Computed values

monoclinic CaC$_2$N$_2$Se$_2$ in C2/c by DFT-r2SCAN (remark: doubtful: the cell may not be fully relaxed; without LO-TO splitting) => highest Γ-point phonon frequency 2074 cm⁻¹
3R-MoSe2 in R3m, -1.6% uniaxial strain along [0001] by r2SCAN+D3(BJ) (remark: without LO-TO splitting) => highest Γ-point phonon frequency 354 cm⁻¹; vs experiment: MoSe2 (monolayer, P63/mmc): highest zone-centre phonon = 355.1 cm⁻¹ (monolayer, 4 K, near-resonant Raman)
orthorhombic Ti-Nb-Cu-Al compound TiNbCu$_3$Al in Amm2 by BEEF-vdW => electronic density of states near the Fermi level (within about 0.2 eV) 0.871 states/eV per atom
trigonal Cd$_5$HgS$_2$Te$_4$ in P3m1 by Stillinger-Weber (force field) => mean atomic volume 30.7 Å³/atom
orthorhombic tantalum vanadium molybdenum phosphide (TaV$_2$MoP$_4$) in Pmm2 by r2SCAN+D3(BJ)-ATM => electronic density of states near the Fermi level (within about 0.2 eV) 0.422 states/eV per atom
SbS in P-3m1, +2.25% shear strain between [11-20] and [0001] by r2SCAN+D3(BJ) => mean nearest-neighbour (NN) spacing 2.728 Å, minimum distance from Sb to its nearest neighbors 2.663 Å, longest Sb–neighbour distance in the first coordination sphere 2.902 Å
rhombohedral NaSbSe$_2$ in R$\bar{3}$m by DFT-PBEsol => frequency of the lowest Γ-point optical mode (negative values denote imaginary frequencies) 76.18 cm⁻¹
cubic Ca$_3$NF$_3$ in Pm$\bar{3}$m by DFT-PBEsol => directional harmonic mean hole mass ⟨1/m$_h$*⟩⁻¹ 0.633 m_0, G$_H$ 55.76 GPa, Hill Young's modulus E$_H$ 136.0 GPa, stiffness matrix element C11 177.6 GPa, stiffness matrix element C12 32.44 GPa
PdNi2Ga in P4/mmm by LAK (remark: doubtful: it includes the strain energy of another functional's geometry) => formation energy from the elements -0.21 eV atom⁻¹
rhombohedral Sr-Cu-Ag compound SrCu$_4$Ag in R3m by DFT-PBEsol => formation energy from the elements 0.06 eV atom⁻¹
tetragonal strontium copper telluride (SrCu$_2$Te$_2$) in I4/mmm, +2.4% strain along [100], no Poisson relaxation by MVS => calculated lowest direct bandgap 1.021 eV
rhombohedral Pb$_7$STe$_6$ in R$\bar{3}$m by MACE-MPA-0 (machine-learned potential) => formation energy from the elements -0.44 eV atom⁻¹
orthorhombic strontium oxide (SrO$_2$) in Cmcm by DFT-r2SCAN (remark: without LO-TO splitting) => highest Γ-point phonon frequency 888 cm⁻¹; vs experiment: SrO2 (I4/mmm): highest zone-centre phonon = 865 cm⁻¹ (powder, Raman)
NdHI2 in P63/mmc by HSE06+D3(BJ) => calculated band-gap energy 2.93 eV
MgZnSSe in R3m, -0.8% biaxial strain in the (10-10) plane by DFT-HSE06 => calculated lowest direct bandgap 3.056 eV
TiCo4Cu3 in I4/mmm by DFT-r2SCAN (remark: doubtful) => K$_0$ 172 GPa
monoclinic strontium calcium nickel silicide (Sr$_2$CaNi$_3$Si$_6$) in C2/m by DFT-r2SCAN => mean atomic volume 18.4 Å³/atom
Cu3Sn in P63/mmc, +0.75% shear strain between [1-100] and [11-20] by DFT-PBEsol (remark: doubtful) => electronic density of states near the Fermi level (within about 0.2 eV) 0.288 states/eV per atom
rhombohedral In$_2$Al$_3$As$_3$P$_2$ in R3m, biaxially strained by +1% in the (0001) plane, cell otherwise fixed by DFT-r2SCAN => calculated band-gap energy 1.74 eV
rhombohedral aluminum gallium tin iodide (AlGaSnI$_6$) in R3 by r2SCAN+D3(BJ) => directional harmonic mean hole mass ⟨1/m$_h$*⟩⁻¹ 1.058 m_0, ω$_{max}$(Γ) of the simulation cell 374.7 cm⁻¹, Ga$_2$SnI$_6$–Al$_2$SnI$_6$ mixing energy (R3 endmembers as reference) -15.57 meV per atom
tetragonal Rh-Pt-Sn compound RhPt$_2$Sn in P4/mmm, +2.4% strain along [110], no Poisson relaxation by DFT-r2SCAN => electronic density of states near the Fermi level (within about 0.2 eV) 0.649 states/eV per atom, average Fermi velocity 2.919 10⁵ m/s, elastic strain energy 9.712 meV per atom, uniaxial stress (tension positive) 7.555 GPa
rhombohedral Ca$_2$SCl$_2$ in R$\bar{3}$m by rev-vdW-DF2 (remark: without LO-TO splitting) => highest Γ-point phonon frequency 290 cm⁻¹
tetragonal SrCaGaSbO$_6$ in I$\bar{4}$ by mBEEF => mean atomic volume 12.1 Å³/atom
monoclinic chromium silver selenide (CrAgSe$_4$) in P2/m by DFT-r2SCAN => ⟨d$_{NN}$⟩ (Ag site, 4-fold coordination) 2.530 Å
Cs2Li4PSb in Pmm2 by DFT-PBEsol (remark: doubtful) => static dielectric constant ε$_0$ 12.9
monoclinic Cs$_3$RbCu$_2$AsP in Pm by vdW-DF3-opt1 => directional harmonic mean hole mass ⟨1/m$_h$*⟩⁻¹ 0.990 m_0
monoclinic RbCdClBr$_2$ in P2$_1$/m, -1.5% isotropic strain within the (001) plane by DFT-r2SCAN => static dielectric constant ε$_0$ 7.5
In2P2S2Te5Se in P1, -0.5% uniaxial strain along [010] by DFT-r2SCAN => frequency of the lowest Γ-point optical mode (negative values denote imaginary frequencies) 29.84 cm⁻¹
monoclinic ZnCdSn$_2$P$_2$As$_2$ in C2, uniaxial strain ∥ [001]: +3% by DFT-r2SCAN => cell parameter a 8.381 Å, lattice parameter b 11.61 Å, c-axis length 6.037 Å, mass density 5.083 g/cm3, mean nearest-neighbour (NN) spacing 2.486 Å, minimum distance from Sn to its nearest neighbors 2.542 Å
TaPt2S5Te in Cm by HISS => calculated band-gap energy 0.00 eV
cubic yttrium niobium oxide (YNbO$_4$) in F$\bar{4}$3m by DFT-PBEsol (remark: without LO-TO splitting) => highest Γ-point phonon frequency 951 cm⁻¹; vs experiment: YNbO4 (M fergusonite (monoclinic), C2/c): highest zone-centre phonon = 815 cm⁻¹ (powder, Raman-active modes only, Raman spectroscopy)
Li2SiF6 in P-31m by DFT (LDA) (remark: doubtful: it includes the strain energy of another functional's geometry) => formation energy from the elements -3.37 eV atom⁻¹; vs experiment: Li2SiF6 (P321): formation enthalpy = -704.4 kcal/mol, or -3.394 eV/atom (298 K)